First-principles data

Calculations on Cd2HgZn3Te6 (space group P3m1) with GLLB-SC yield a computed minimum direct energy gap of 0.917 eV. With DFT-PBEsol, we obtain for tetragonal LiInO2 a volume per atom of 10.9 Å3/atom. With HSE03, we obtain for GaAs a computed minimum direct energy gap of 1.232 eV. Experimentally, GaAs (F-43m) has a band gap of 1.4 eV (cubic, 298 K). Calculations on HfWNb2O8 (space group Cmm2) with DFT-PBEsol yield a near-Fermi-level density of states (DOS, window half-width ≈ 0.4 eV) of 0.424 states/eV per atom. Calculations on Mn2RhCoGe2 (space group P-6m2) with DFT-PBEsol yield a volume per atom of 12.7 Å3/atom. With DFT-PBEsol, we obtain for Ti2CN (space group P4/mmm) (-0.8% uniaxial strain along [100]) (remark: without LO-TO splitting) a maximum zone-center phonon frequency (no LO-TO splitting) of 612 cm⁻¹. Calculations on Y2Sc2AlN5 (space group Cm) with LAK (remark: doubtful: it includes the strain energy of another functional's geometry) yield a formation energy of -1.67 eV per atom. With DFT (LDA), we obtain for TiMo (space group Cmmm) a frequency of the lowest Γ-point optical mode (negative values denote imaginary frequencies) of 184.5 cm⁻¹. Calculations on Nb2O3Se (space group P3m1) (-1.5% biaxial strain in the (0001) plane) with PBE+D3(BJ) yield a volume per atom of 13.8 Å3/atom. Calculations on HfTi3Si3Ge (space group Pm) with DFT-PBEsol yield a unit-cell edge length a of 5.067 angstrom, a length of lattice vector b of 3.684 angstrom, a lattice constant c of 6.612 angstrom, a ρ_calc of 6.445 g/cm³, an average nearest-neighbor distance of 2.519 angstrom and a β angle of the conventional unit cell of 90.53 °. Calculations on ZrAl2 (space group Fddd) with DFT-PBE yield a formation energy of -0.23 eV per atom. Measurements on ZrAl2 (P63/mmc) find a formation enthalpy of -147 kJ/mol (298.15 K, value recommended from a review of earlier thermodynamic measurements). Calculations on Ga4AlP5 (space group Imm2) ((010)-plane biaxial strain: -1.5%, cell clamped out of plane) with DFT-PBE yield a hole effective mass mh* harmonically averaged over directions of 0.242 m0, an E(ε) − E(0) of 6.128 meV/atom and an average in-plane stress (σxx + σyy)/2 (tensile > 0) of -3.087 GPa. Calculations on In3GaAs4 (space group R3m) with DFT-PBEsol yield a frequency of the lowest Γ-point optical mode (negative values denote imaginary frequencies) of 35.35 cm⁻¹. Calculations on NiW (space group P4/mmm) (on the lattice of NiFe) with PET-OMat-S (machine-learned potential) yield an isotropic shear modulus μ (Hill approximation) of 161.6 GPa, a VRH-averaged elastic modulus E of 442.1 GPa, a C11 of 910.8 GPa, a C12 of 299.8 GPa, a C13 of 478.4 GPa and a C33 of 672.0 GPa. Calculations on post-perovskite CaIrO3 (+0.8% biaxial strain parallel to (001)) with DFT-PBEsol yield a volume per atom of 11.3 Å3/atom. Experimentally, unstrained CaIrO3 (Cmcm) has a volume of 11.34 Å³/atom (diffraction). Calculations on Au2In (space group P63/mmc) with optB88-vdW yield a near-Fermi-level density of states (DOS, window half-width ≈ 0.2 eV) of 0.302 states/eV per atom. With MACE-MPA-0 (machine-learned potential), we obtain for SiO2 (space group Fddd) a volume per atom of 14.0 Å3/atom. In the lab, SiO2 (P3121) shows a volume of 12.56 Å³/atom (diffraction). With DFT-PBE, we obtain for HgZnSTe (space group R3m) (pressurized to 6 GPa) (remark: without LO-TO splitting) a maximum zone-center phonon frequency (no LO-TO splitting) of 318 cm⁻¹. Calculations on GaAl5N3As3 (space group P3m1) with DFT-PBEsol yield a bulk modulus of 103 GPa. Calculations on Si5Ge3Sn2 (space group R3m) with r2SCAN+rVV10 yield a near-Fermi-level density of states (DOS, window half-width ≈ 0.2 eV) of 0.045 states/eV per atom. With PBE+U, we obtain for Cs2Fe3TiF12 (space group C2/m) a volume per atom of 17.4 Å3/atom. Calculations on Lu2Si2O7 (space group Fd-3m) (-1% uniaxial strain along [110]) with MACE-MPA-0 (machine-learned potential) yield a volume per atom of 9.8 Å3/atom. When unstrained Lu2Si2O7 (C2/m) is measured, the volume is 12.51 Å³/atom (293 K, diffraction). With PBEsol0, we obtain for Ge2SiC3 (space group P3m1) a computed minimum direct energy gap of 4.147 eV. With B3LYP, we obtain for In2AlAs3 (space group P3m1) (-1.2% [11-20] uniaxial strain) a computed energy gap of 1.26 eV. With DFT-PBE, we obtain for SnGe4Si (space group Imm2) ((001)-plane biaxial strain: +2%, cell clamped out of plane) (remark: doubtful) an E(ε) − E(0) of 7.831 meV/atom. With PET-OMat-S (machine-learned potential), we obtain for Li4ZrTiSi2O10 (space group P4mm) (+2.4% biaxial strain parallel to (001)) an E(ε) − E(0) of 7.163 meV/atom and an average in-plane stress (σxx + σyy)/2 (tensile > 0) of 4.431 GPa. Calculations on Zr2CN (space group C2/c) with SCAN yield a computed energy gap of 0.00 eV. Calculations on Ta3WVC5 (space group Imm2) with DFT-PBEsol yield a volume per atom of 10.4 Å3/atom. Calculations on TaMoP2Cl2 (space group P-6m2) with DFT (LDA) yield a near-Fermi-level density of states (DOS, window half-width ≈ 0.2 eV) of 0.659 states/eV per atom. With DFT-PBE, we obtain for Hf2CN (space group C2) (+1.5% biaxial strain parallel to (001)) a near-Fermi-level density of states (DOS, window half-width ≈ 0.4 eV) of 0.236 states/eV per atom, an E(ε) − E(0) of 8.686 meV/atom and an average in-plane stress (σxx + σyy)/2 (tensile > 0) of 7.737 GPa. Calculations on TiTaMo2 (space group P4/mmm) with PET-OMat-S (machine-learned potential) yield a bulk modulus of 188 GPa. Calculations on hexagonal NiS (initial symmetry P63mc) with DFT-PBEsol (remark: doubtful: it includes the strain energy of another functional's geometry) yield a formation energy of -0.37 eV per atom. In experiments on it, the formation enthalpy is -92.8 kJ/mol (NiAs type, 298 K).